Simulation summary

FeB-type TiB by r²SCAN => volume per atom 10.6 Å^3/atom; vs measured: volume 10.67 Å³/atom (diffraction)
TaMo₅ [C2/m] by r2SCAN+rVV10, from the optical spectrum => free-carrier plasma energy 7.32 eV
alpha-SrSiO3 [C2/c] by PBE0 => calculated E_g 7.16 eV
Ho3Cu2Ga4 [P3m1] by r²SCAN => minimum over directions of the phonon-limited resistivity ρ at 300 K (r2SCAN, with SOC correction if any) 40.88 uOhm cm
Ga₄Se₃S [P6₃mc] by HSE06 => calculated E_g 1.98 eV
ν-DyBO₃ [P1̄] by r²SCAN => B_0 113 GPa
Pd8CuSb2 [Immm] by r²SCAN => shear modulus 43 GPa, modulus of elasticity in tension 119 GPa
Sc₃NiSn₂ (101) surface [Pnma] by r2SCAN+rVV10 => E_surf 1.25 J/m²
Mg2CdZnSe4 [I-42m], (102) surface by r²SCAN => E_surf 0.47 J/m²
Ba₃Sc₂WO₉ [P3̄m1] by r²SCAN => shear modulus 90 GPa, modulus of elasticity in tension 223 GPa
wurtzite LiBr [P6₃mc] by G0W0 with spin-orbit coupling => calculated E_g 7.88 eV; vs measured: LiBr (Fm-3m): band gap 7.6 eV
Zr₂NbGe₂ [P4/mbm] by r²SCAN => D_calc 7.55 g/cm^3, formation energy with respect to competing phases 17 meV atom⁻¹, E_coh 5.95 eV atom⁻¹, density of states at the Fermi level 0.38 per eV per atom